Simulation summary

Sn2Ru in I4/mcm was studied in RPA@r²SCAN, where its formation enthalpy equals -0.20 eV atom⁻¹.
alpha-VIr in Cmmm was studied in RPA@r²SCAN, where its formation enthalpy equals -0.59 eV atom⁻¹.
Mg2Ag2AsP in P4/nmm (2 + 2 superlattice) was studied in HSE06, where its formation enthalpy equals -0.35 eV atom⁻¹.
Within PBEsol, Cu2Nb in Fd-3m is found to have a formation enthalpy of 0.10 eV atom⁻¹.
Y3PSbAs in P4/mmm (1 + 1 superlattice) was studied in PBEsol, where its formation enthalpy equals -1.43 eV atom⁻¹.
Within r2SCAN, CaPb2Se3 in Immm is found to have a formation enthalpy of -1.22 eV atom⁻¹.
CaAsH in R3m was studied in SCAN+rVV10, where its formation enthalpy equals -0.80 eV atom⁻¹.
Within LDA, Pd3Pt2Co2Fe in P4/nmm (periodic 2/2 multilayer) (remark: doubtful: it includes the strain energy of another functional's geometry) is found to have a formation enthalpy of 0.01 eV atom⁻¹.
SnIn2AgSr in I4mm was studied in r2SCAN, where its formation enthalpy equals -0.43 eV atom⁻¹.
A15 Nb3Sn in Pm-3n was studied in HSE06, where its formation enthalpy equals -0.26 eV atom⁻¹. Measurements on NbSn0.3333 (alloy, Pm-3n) find a formation enthalpy of -21.59 kJ/mol, or -0.1678 eV/atom (298 K, Knudsen effusion mass spectrometry at high temperature).
Nb4ZrHfN2 in P2_1/m (periodic 2/2 multilayer) was studied in PBEsol, where its formation enthalpy equals -0.91 eV atom⁻¹.
AlGa2Ni2 in P-3m1 was studied in PBEsol, where its formation enthalpy equals -0.52 eV atom⁻¹.
Co2TiTa in P4/mmm (periodic 1/1 multilayer) was studied in RPA@PBEsol (remark: doubtful: it includes the strain energy of another functional's geometry), where its formation enthalpy equals -0.20 eV atom⁻¹.
Within PET-OMAD-S (machine-learned potential), Li2GeSe3 in Cc is found to have a formation enthalpy of -0.76 eV atom⁻¹.
Within MACE-MPA-0 (machine-learned potential), PbSnCdCa4 in R3m (periodic 1/1 multilayer) is found to have a formation enthalpy of -0.53 eV atom⁻¹.
Within HSE06, YMg5 in Cmmm (remark: doubtful: it includes the strain energy of another functional's geometry) is found to have a formation enthalpy of -0.06 eV atom⁻¹.